First-principles data

PBE+D4 predicts that a neutral Rb interstitial (Rb$_{i}$) in rubidium auride (RbAu) (space group Pm$\bar{3}$m) (32-atom cell, Rb-rich) (remark: doubtful: it includes the strain energy of another functional's geometry) has a formation enthalpy of 1.51 eV.
PET-OMat-S+D3(BJ) (machine-learned potential) predicts that Na$_{2}$CoAlO$_{4}$ (space group C2/m) has a volume per atom of 9.4 A^3/atom.
rSCAN gives a slab model of the (0001) surface of FeCo$_{2}$ (about 12 Å thick ({111} on the underlying cubic axes), with Pt for the outermost Co) a calculated energy band gap of 0.00 eV.
DFT-r2SCAN gives Ba replacing Sr (BaSr) in alpha-strontium disilicide (1 in 16) a lattice constant a of 6.554 Å, a ⟨d⟩ from the doped site to its 8 NNs of 3.329 Å and a ΔV$_{atom}$/V$_{atom}$ of 0.581 %.
DFT-PBEsol gives Bi substituting for Ge (site 6 of 6) in Ge3C (space group P3m1) (1 in 24) a substitution energy E$_{sub}$ of 1.59 eV.
PET-OMat-S (machine-learned potential) predicts that TiMoN$_{2}$ (space group P$\bar{3}$m1) has a formation energy per atom of -1.01 eV/atom.
MACE-MPA-0 (machine-learned potential) gives W$_{2}$Co$_{2}$BP (010) (space group Pmn2$_{1}$) (5.8 Å film) a surface energy σ of 2.60 J/m^2.
rev-vdW-DF2 gives a sheet of SnCuO2 (space group Cm) (1 layer) a cleavage energy of 0.38 J/m^2.
DFT-PBE gives potassium aluminium molybdate (KAlMo$_{2}$O$_{8}$) (space group P$\bar{3}$m1) a calculated largest energy gap near the Fermi level of 3.891 eV and a calculated energy separation between the highest filled and lowest empty states of 3.891 eV.
DFT-PBE gives AuInTe$_{2}$ (11$\bar{2}$0) (space group P3m1) (9.3 Å film) an avg. NN distance r$_{NN}$ of 2.750 Å, a distance between the top and bottom atomic planes of the slab of 8.007 Å and a separation of the closest pair of atoms of 2.647 Å.
WC predicts that MgZnSe$_{2}$ (space group P$\bar{4}$m2) has a volume per atom of 24.2 A^3/atom.
revPBE gives the (100) surface of Cu3Al (space group Pmmn) (8.5 Å film) an average DOS within approximately ±0.2 eV of the Fermi level of 0.396 states/eV per atom.
DFT-HSE06 gives half-Heusler LiZnAs (space group F-43m) a calculated energy band gap of 1.41 eV. Experimentally, LiZnAs (F-43m) has a band gap of 1.51 eV (300 K, optical absorption edge).
DFT-PBE predicts that Sn$_{2}$Ge$_{4}$Se$_{3}$Te$_{3}$ (space group Cm) (remark: doubtful: it includes the strain energy of another functional's geometry) has a formation energy per atom of -0.19 eV/atom.
DFT-PBEsol gives YRu$_{2}$Si$_{2}$ (100) (space group I4/mmm) (6.2 Å film) an average DOS within approximately ±0.2 eV of the Fermi level of 0.668 states/eV per atom.
DFT (LDA) predicts that WNb (100) (space group Cmmm) (8.0 Å film) has an avg. NN distance r$_{NN}$ of 2.655 Å, a distance between the top and bottom atomic planes of the slab of 6.278 Å and a separation of the closest pair of atoms of 2.600 Å.